First-principles data

We ran r2SCAN on ZnMg₃Se₄ (Amm2) and found that its mean atomic volume is 25.4 Å^3/atom.
We ran HSE06 on Mg2GeSiP4 (I-4) and found that its calculated band gap is 2.12 eV.
In experiments on unstrained Cu2SrO2 (I41/amd), a = 5.469, c = 9.826 Å (powder) and the density is 5.51 g/cm³ (single crystal, direct density measurement). We ran r2SCAN on Cu₂SrO₂ (I4₁/amd) ((001) in-plane biaxial strain of +0.5%) and found that its a-axis length is 5.484 angstrom, its unit cell dimension c is 9.810 angstrom, its ρ is 5.555 g/cm3, its average distance from each atom to its closest neighbor is 1.962 angstrom, its minimum distance from Cu to its nearest neighbors is 1.840 angstrom and its largest Cu–ligand distance in the first coordination shell is 1.840 angstrom.
We ran HISS on MoV₅ (P-3m1) ((0001) in-plane biaxial strain of -1.2%) (remark: doubtful: it relaxed to a cell whose proportions differ from the given one's by over 8%) and found that its frequency of the lowest Γ-point optical mode (negative values denote imaginary frequencies) is 94.25 cm-1.
We ran r2SCAN on ZrGeO4 (Cmmm) (-1.5% uniaxial strain along [100]) and found that its largest O–ligand distance in the first coordination shell is 2.115 angstrom and its mean transverse normal strain is 0.352 %.
We ran HSE06+BSE on BaSnF6 (Cmme) and found that its E_B of the lowest-lying direct exciton is 1.749 eV, its energy of the lowest optically active exciton is 5.266 eV and its n(589 nm) with excitonic effects is 1.608.
When Na2SeS (P63mc) is calculated with r2SCAN, the harmonic average of the effective mass of holes over crystal directions is 0.839 m_e, the maximum zone-centre vibrational frequency of the computational cell is 352.7 cm-1 and the ΔE_mix vs. P63/mmc NaSe and P63/mmc NaS is 10.76 meV atom⁻¹.
We ran PET-OMat-S (machine-learned potential) on GaAuPd₄P (P4/mmm) and found that its frequency of the lowest Γ-point optical mode (negative values denote imaginary frequencies) is 68.59 cm-1.
When SnIrFeMn (Pmmm) is calculated with PBEsol+DMFT, the largest long-lived d-shell local moment in the paramagnetic state is 3.323 μB and the maximum equal-time d-shell moment is 3.524 μB.
When HgLiRbTe (F-43m) is calculated with AM05, the average electron effective mass is 0.31 m_e.
We ran PBEsol on Sn₇Si (I-42m) and found that its mean atomic volume is 25.5 Å^3/atom.
When MoTa₃ (Cmcm) (keeping the V₃Mo lattice) is calculated with OFR2, the density of states within about 0.2 eV of the Fermi energy is 0.762 states/eV per atom.
We ran PBEsol on MgBeSn2As4 (I-4) and found that its mean atomic volume is 24.5 Å^3/atom.
When AlCo₃Y₂ (R-3m) is calculated with r2SCAN (remark: without LO-TO splitting), the highest optical phonon frequency at Γ is 363 cm-1.
We ran PET-MAD-S 1.6 (machine-learned potential) on Hg₄CdTe₅ (I-4m2) and found that its elastic stiffness constant C44 is 15.08 GPa, its Poisson's ratio (Voigt–Reuss–Hill average) is 0.391, its isotropic aggregate V_P is 2.613 km/s, its transverse elastic wave velocity in the polycrystal is 1.106 km/s and its elastic Debye temperature θ_D is 113.3 K.
We ran optB88-vdW on Ir₂YMg₂ (I4/mmm) (keeping the Mg₂YFe₂ lattice) and found that its density of states within about 0.2 eV of the Fermi energy is 0.427 states/eV per atom.